First-principles data

| Compound | Symmetry | Case | Functional | Remark | Result | observed |
|---|---|---|---|---|---|---|
| MnO | Cm | at 6 GPa | DFT-r2SCAN | - | lattice constant a 5.445 Å; lattice constant b 3.366 Å; lattice constant c 8.295 Å; density 4.806 g/cm³; mean distance to the nearest neighbour 1.998 Å; shortest distance from O to its first shell of neighbours 1.994 Å | MnO (manganosite, Fm-3m) at ambient pressure: density 5.365 g/cm³ (from cell volume) |
| orthorhombic Ti₃VC₃ | Cmcm, no. 63 | - | DFT-r2SCAN | - | lattice constant a 8.277 Å; lattice constant b 8.652 Å; lattice constant c 4.354 Å; density 4.912 g/cm³; mean distance to the nearest neighbour 2.022 Å | - |
| hexagonal FePdS₂ | P-6m2, no. 187 | uniaxially strained by -3% along [0001] | DFT-PBEsol | - | lattice constant a 3.080 Å; density 6.488 g/cm³; mean distance to the nearest neighbour 2.210 Å | - |
| monoclinic Pd₃TaTeSe₇ | Pm, no. 6 | uniaxially strained by -2.4% along [001] | r²SCAN+D3(BJ) | - | lattice constant a 5.619 Å; lattice constant b 3.681 Å; lattice constant c 12.58 Å; density 7.540 g/cm³; mean distance to the nearest neighbour 2.514 Å; shortest distance from Pd to its first shell of neighbours 2.472 Å | - |
| HfTe5 | Cmcm | -1.5% uniaxial strain along [001] | r²SCAN+D3(BJ) | - | lattice constant a 4.011 Å; lattice constant c 13.46 Å; density 6.821 g/cm³; mean distance to the nearest neighbour 2.881 Å; shortest distance from Te to its first shell of neighbours 2.764 Å; longest distance from Te to its first shell of neighbours 3.564 Å | HfTe5 (Cmcm): a = 3.964, b = 14.443, c = 13.684 Å (10 K, powder diffraction, on the paper's own axes); unstrained HfTe5 (Cmcm): density 6.806 g/cm³ (298 K, pycnometry) |
| orthorhombic InGa₃AsSb₃ | Amm2, no. 38 | - | DFT-r2SCAN | - | lattice constant a 4.336 Å; lattice constant b 8.656 Å; lattice constant c 12.26 Å; density 5.516 g/cm³; mean distance to the nearest neighbour 2.582 Å | - |
| monoclinic V₉MoW | Cm, no. 8 | at p = 4.5 GPa | DFT-r2SCAN | - | lattice constant a 12.40 Å; lattice constant b 4.261 Å; lattice constant c 6.478 Å; density 8.282 g/cm³; mean distance to the nearest neighbour 2.537 Å; shortest distance from W to its first shell of neighbours 2.529 Å | - |
| Ga4BP5 | I-4m2 | - | DFT-r2SCAN | - | lattice constant a 3.705 Å; lattice constant c 26.78 Å; density 4.017 g/cm³; mean distance to the nearest neighbour 2.267 Å | - |
| tetragonal CrPd₃ | I4/mmm, no. 139 | (001)-plane biaxial strain: -0.8% | DFT-PBEsol | - | lattice constant a 3.814 Å; lattice constant c 15.41 Å; density 11.00 g/cm³; mean distance to the nearest neighbour 2.697 Å; shortest distance from Pd to its first shell of neighbours 2.697 Å; longest distance from Pd to its first shell of neighbours 2.723 Å | - |
| Pb3SnSeTe3 | R3m | - | DFT-PBEsol | - | lattice constant a 4.467 Å; lattice constant c 43.77 Å; density 7.917 g/cm³; mean distance to the nearest neighbour 3.135 Å | - |
| orthorhombic TaMnIr₂ | Pmmm, no. 47 | at p = 8 GPa | DFT-PBEsol | not the ground state | lattice constant a 3.736 Å; lattice constant b 3.836 Å; lattice constant c 3.846 Å; density 18.68 g/cm³; mean distance to the nearest neighbour 2.677 Å; shortest distance from Mn to its first shell of neighbours 2.677 Å | - |
| Fe2Mn3Pt2Ni | Pmm2 | +3% biaxial strain in the (001) plane | DFT-PBEsol | - | lattice constant a 2.975 Å; lattice constant b 5.875 Å; lattice constant c 5.692 Å; density 12.11 g/cm³; mean distance to the nearest neighbour 2.479 Å; shortest distance from Pt to its first shell of neighbours 2.600 Å | - |
| B1 zinc(II) oxide | - | - | DFT-HSE06 | - | lattice constant a 4.274 Å; density 6.921 g/cm³; mean distance to the nearest neighbour 2.137 Å; shortest distance from O to its first shell of neighbours 2.137 Å; longest distance from O to its first shell of neighbours 2.137 Å | a = 4.27 Å (rock salt, 298 K, high-pressure phase, extrapolated to zero pressure, high-pressure X-ray diffraction), density 6.91 g/cm³ (rock salt) |
| hexagonal PtZn₂Ge | P6₃/mmc, no. 194 | (0001)-plane biaxial strain: +3% | DFT-r2SCAN | - | lattice constant a 4.424 Å; lattice constant c 7.872 Å; density 9.918 g/cm³; mean distance to the nearest neighbour 2.572 Å; shortest distance from Zn to its first shell of neighbours 2.590 Å; longest distance from Zn to its first shell of neighbours 2.887 Å | - |
| MgLa2NbO6 | R-3 | - | DFT-r2SCAN | - | lattice constant a 5.749 Å; lattice constant c 13.29 Å; density 6.433 g/cm³; mean distance to the nearest neighbour 2.113 Å | - |
| tetragonal PbZn₄Te₅ | I4/mmm, no. 139 | - | DFT-r2SCAN | - | lattice constant a 4.246 Å; lattice constant c 28.89 Å; density 7.056 g/cm³; mean distance to the nearest neighbour 2.813 Å | - |